Computed values

Within MACE-MPA-0+D3(BJ) (machine-learned potential), Sn₃ZnO₄ (Pmm2) is found to have a formation energy of -1.38 eV per atom.

Within DFT (PBEsol), Si₇C₄Ge₃ (Imm2) (under biaxial strain of +1.5% in the (001) plane) is found to have a lattice constant a of 3.339 Å, a lattice constant b of 24.33 Å, a lattice constant c of 4.932 Å, a density of 3.835 g/cm³, a mean distance to the nearest neighbour of 2.029 Å and a shortest distance from Ge to its first shell of neighbours of 2.301 Å.

antimony telluride (Sb₂Te₃) (R3̄m) (under biaxial strain of -0.5% in the (0001) plane) was studied in PET-MAD-S 1.6+D3(BJ) (machine-learned potential) (remark: without LO-TO splitting), where its highest zone-center phonon frequency equals 181 cm⁻¹. As measured, unstrained Sb2Te3 (rhombohedral, R-3m) has a highest zone-centre phonon of 165 cm⁻¹ (Raman spectroscopy).

Within DFT (PBE), PbPdO2 (Imma) is found to have a volume of 15.8 Å³ per atom. When PbPdO2 (Imma) is measured, the volume is 15.05 Å³/atom (diffraction).

CrWN2 (P63/mmc) was studied in DFT (PBE) (remark: doubtful), where its lattice constant a equals 2.832 Å, its lattice constant c equals 10.78 Å, its density equals 11.70 g/cm³ and its mean distance to the nearest neighbour equals 2.109 Å.

Within DFT (PBEsol), Cd3ZnTe4 (P-43m) is found to have a volume of 32.6 Å³ per atom.

Within HSE06 hybrid DFT, SiGe (Pmma) (P = 1.5 GPa) is found to have a computed smallest direct gap of 1.135 eV.

Mn₃Fe₂Ni (Pmm2) was studied in DFT (PBEsol) (remark: doubtful), where its net magnetic moment equals 0.35 μB per atom.

Within PET-MAD-S 1.6 (machine-learned potential), Ni3Cu3Sn2 (Pm) (+1% uniaxial strain along [100]) is found to have an energy relative to the unstrained cell of 0.385 meV/atom and a uniaxial stress, positive in tension of 0.905 GPa.

IGZO (InGaZnO₄) (R3m) (under biaxial strain of +2.4% in the (0001) plane) was studied in SevenNet-l3i5 (machine-learned potential), where its volume equals 12.5 Å³ per atom.

VNbO₄ (Cmmm) was studied in PET-OMat-S (machine-learned potential), where its energy relative to the Pc structure equals 15.65 meV/atom.

Au₃Cu₃Bi₂ (Amm2) was studied in PET-OMAD-S (machine-learned potential), where its lowest optical phonon at the zone centre (negative if imaginary) equals 27.74 cm⁻¹.

Mg₃CdN₂I₂ (Cmm2) (uniaxially strained by +0.8% along [010]) was studied in DFT (PBEsol), where its longest distance from Mg to its first shell of neighbours equals 2.052 Å and its mean transverse strain equals -0.203 %.

cubic LaAlO3 (Pm-3m) (+1.5% biaxial strain in the (001) plane) was studied in DFT (PBE), where its computed band gap equals 3.26 eV. Experiment gives unstrained LaAlO3 (perovskite, R-3c) a band gap of 5.6 eV.

Within HSEsol, a freestanding sheet of GeWTe₃ (lattice fixed to that of GeCrTe₃) (remark: doubtful: the step to a band edge, which was taken from another method's bands, may not hold here) is found to have a computed band gap of 0.27 eV.

MgSn₂ZnO₄ (P4/nmm) (P = 3 GPa) was studied in PBE+D3(BJ), where its mean electron effective mass equals 0.58 electron masses.